Computed values

According to r2SCAN meta-GGA, LiZn5Ga4 in R-3m, rhombohedral has a calculated bandgap of 0.0 eV.

At the r²SCAN0 level, ZnGa2Se4 in Fd-3m (-3% uniaxial strain along [110]) shows a calculated bandgap of 2.1 eV. Experiment gives unstrained ZnGa2Se4 (phase not stated) a band gap of 2.2 eV (298 K, approximate).

At the HISS+SOC level, SrTaNO2 in P4mm, tetragonal shows a calculated bandgap of 3.3 eV. In the lab, SrTaNO2 (tetragonal perovskite, I4/mcm) shows a band gap of 2.1 eV (powder, diffuse reflectance).

At the GGA-PBEsol level, NaLuTe2 in P3m1, trigonal (P3m1 order with 38% unlike pairs) shows a calculated bandgap of 0.0 eV.

At the HSE06 hybrid DFT level, NpB6 in P4/mmm shows a calculated bandgap of 0.0 eV.

At the GGA-PBEsol level, alpha-CuGaO2 (+1.5% uniaxial strain along [11-20]) shows a calculated bandgap of 0.9 eV. Measurements on unstrained CuGaO2 (R-3m) find a band gap of 2.55 eV (powder, optical absorption).

At the r²SCAN+D3(BJ) level, Sc2BiSbSe6 in Cm shows a calculated bandgap of 1.2 eV.

According to HISS, C18H10Se4 in P-1 has a calculated bandgap of 1.2 eV.

According to HSE06+D3(BJ), C6HBr2N3O6 in C2, monoclinic (at 3 GPa) has a calculated bandgap of 3.3 eV.

At the GGA-PBEsol level, Hg2ZnTe3 in Immm, orthorhombic (on the lattice of Cd2ZnTe3) shows a calculated bandgap of 0.0 eV.

At the rev-vdW-DF2 level, ZrNbSe2Te2 in P-3m1 (on the lattice of ZrTiSe2Te2) shows a calculated bandgap of 0.0 eV.

According to optB86b-vdW, MnNiN2 in I-42d has a calculated bandgap of 0.0 eV.